Formula	Symmetry	Functional	Result	expt.
GdY2Ni9	R-3m	r²SCAN, with independent particles	365 nm k value of the film 2.76; n_film(365 nm) 2.00	-
c-hafnium oxide	-	HSE06	calculated minimum vertical gap between the valence and conduction bands 5.43 eV	HfO2 (monoclinic, P21/c): smallest direct gap = 5.61 eV (powder, 300 K, diffuse reflectance)